Compound  Symmetry  Case  Theory  Theoretical band gap [eV]  measured
MgCd<sub>3</sub>Hg<sub>2</sub>S<sub>6</sub>  P3m1  -  B3LYP  1.5  -
BaMnGa<sub>2</sub>Ge  P4/mmm  +2.4% biaxial strain in the (100) plane  DFT-LDA  0.0  -
BAs  R-3m  on the lattice of BP  r2SCAN meta-GGA  0.6  unstrained BAs (zincblende, F-43m): band gap = 1.83 eV (single crystal, UV-Vis transmission)
NbPd6Zn  P4/mmm  -  HSE06 hybrid DFT  0.0  -
Cd<sub>2</sub>SnGeAs<sub>4</sub>  I-4  -  HSE06 hybrid DFT  0.3  -
double perovskite Ba<sub>2</sub>ScNbO<sub>6</sub>  Fm-3m  -  DD-RSH-CAM  5.4  -
CoGe  Pnma  on the lattice of CoSi  DFT (PBEsol)  0.0  unstrained CoGe (P213): band gap = 0 eV (metallic, no gap)
Ca<sub>4</sub>P<sub>2</sub>ClI  R-3m  -  mBEEF  2.2  -